Computed values

Task: estimate the HSE result for trigonal Ta2Nb3VC6 (space group P3m1).
Answer: theoretical band gap 0.00 eV

Task: estimate the HSE result for WAl5 (space group R32) (+1.2% uniaxial strain along [1-100]).
Answer: theoretical band gap 0.00 eV

Task: estimate the PBEsol+D3(BJ) result for cubic CsCdCl3 (space group Pm-3m).
Answer: theoretical band gap 1.68 eV
As measured, CsCdCl3 (P63/mmc) has an optical gap of 4.75 eV (optical absorption).

Task: estimate the BEEF-vdW result for Hf3TiSe5Te3 (space group P3m1).
Answer: theoretical band gap 0.00 eV